compound; symmetry; system; lab value; theory; remark; result
orthorhombic ordered Sn0.125Si0.375Ge0.5; Pmm2; (001) in-plane biaxial strain of -1.5%; -; PET-OMat-S (machine-learned potential); -; "energy difference ΔE with respect to the unstrained lattice 3.842 meV/atom; average in-plane normal stress (+ tensile, − compressive) -1.777 GPa"
rhombohedral Co2PtNi; R3m; -; -; MACE-MPA-0 (machine-learned potential); -; "elastic stiffness c44 84.56 GPa; Poisson's ratio (Voigt–Reuss–Hill average) 0.297; longitudinal wave velocity of the polycrystalline aggregate 5.249 km/s; polycrystalline shear wave velocity 2.818 km/s; θ_D from elastic constants 403.4 K"
HfSnSiGeTe8; -; 2D slab; -; GGA-PBE; -; "average distance from each atom to its closest neighbor 2.745 Å; height difference Δz between the highest and lowest atoms 6.502 Å; unit-cell edge length a 4.069 Å; b-axis length 11.65 Å; mean Sn-site bond distance (CN = 8) 3.238 Å"
InGaAsSb; R3m; +0.5% biaxial strain in the (0001) plane; -; GGA-PBE; -; "energy difference ΔE with respect to the unstrained lattice 0.441 meV/atom; average in-plane normal stress (+ tensile, − compressive) 0.517 GPa"
rhombohedral ordered Si0.5Ge0.5; R-3m; -; -; GGA-PBE; -; "unit-cell edge length a 3.967 Å; unit cell dimension c 19.46 Å; ρ_calc 3.784 g/cm^3; average distance from each atom to its closest neighbor 2.420 Å; distance from silicon to the closest atom in its first coordination shell 2.409 Å; d_max from Si to its first coordination shell 2.431 Å"
tetragonal RuIn3; P42/mnm; -; -; PET-OMAD-S (machine-learned potential); -; volume per atom 22 A^3/atom
Sn5C4Ge; R3m; +1.5% biaxial strain in the (0001) plane, other dimensions held; -; LDA; -; mean density of states in a window of roughly ±0.2 eV centred on E_F 0.176 states/eV per atom
tetragonal zinc chromite; I41/amd; (001) in-plane biaxial strain of +1.5%; -; GGA-PBEsol; -; perpendicular strain ε_⊥ along the (001) normal -1.960 %
rhombohedral Ge5Si9; R3m; -; -; GGA-PBEsol; -; volume per atom 21 A^3/atom
tetragonal ordered In0.5Al0.5BN2; P-4m2; -; -; GGA-PBEsol; -; "arithmetic mean of the Voigt and Reuss shear moduli 140.0 GPa; polycrystalline Young's modulus (Hill) 352.5 GPa; elastic stiffness c11 476.4 GPa; elastic stiffness c12 61.31 GPa; elastic stiffness c13 164.7 GPa"
hexagonal ScMg2Se3F; P-6m2; (0001) in-plane biaxial strain of -1.5%; -; GGA-PBEsol; -; "energy difference ΔE with respect to the unstrained lattice 4.969 meV/atom; average in-plane normal stress (+ tensile, − compressive) -2.903 GPa"
cubic Ag2SnBr6; Fm-3m; -; -; GGA-PBE; -; calculated direct band gap 0.718 eV
monoclinic hafnium diselenide; P21/c; -; -; r²SCAN; without LO-TO splitting; highest Γ-point phonon frequency 245 cm⁻¹
monoclinic PdCrO2; C2/m; (010) in-plane biaxial strain of -1.5%; -; MACE-MPA-0 (machine-learned potential); -; volume per atom 12 A^3/atom
trigonal In8WSSe6; P3m1; P = 0.5 GPa; -; r²SCAN+rVV10; -; "unit-cell edge length a 3.955 Å; unit cell dimension c 32.55 Å; ρ_calc 6.057 g/cm^3; average distance from each atom to its closest neighbor 2.616 Å; distance from selenium to the closest atom in its first coordination shell 2.460 Å; d_max from Se to its first coordination shell 2.633 Å"
HfTiSi4; F222; at 5 GPa; -; r²SCAN; -; mean density of states in a window of roughly ±0.2 eV centred on E_F 0.318 states/eV per atom
orthorhombic BaPbHfZrO6; Pmmm; +2% strain along [010], no Poisson relaxation; -; GGA-PBEsol; -; "energy difference ΔE with respect to the unstrained lattice 5.005 meV/atom; tension-positive uniaxial stress 5.482 GPa"
cubic La2FeVS6; Fm-3m; -; -; MACE-MPA-0 (machine-learned potential); -; softest optical mode frequency at q = 0 (negative if unstable) -166.0 cm⁻¹
NdLaBr4; -; sheet, +3% biaxial strain in its plane; -; GGA-PBEsol; -; "average distance from each atom to its closest neighbor 3.147 Å; height difference Δz between the highest and lowest atoms 3.365 Å; distance from bromine to the closest atom in its first coordination shell 3.145 Å; d_max from Br to its first coordination shell 3.796 Å"
VCo2NiSi2; Pmc21; +1.6% biaxial strain in the (001) plane; -; GGA-PBE; -; "d_max from Co to its first coordination shell 2.303 Å; perpendicular strain ε_⊥ along the (001) normal -1.876 %"
tetragonal Hf2Au; I4/mmm; -; volume 20.19 Å³/atom (diffraction); GGA-PBEsol; -; volume per atom 20 A^3/atom
monoclinic HfSSe; C2/m; -; -; PBE+D3(BJ); -; ΔH_f -1.5 eV atom⁻¹
Ge2Si3O10; C2; -; -; r²SCAN; -; ΔH_f -2.5 eV atom⁻¹
cubic perovskite yttrium orthoaluminate; -; -; YAlO3 (Pnma): bulk modulus 204 GPa (room-temperature measured value quoted from Poirier); GGA-PBEsol; -; bulk modulus B 216 GPa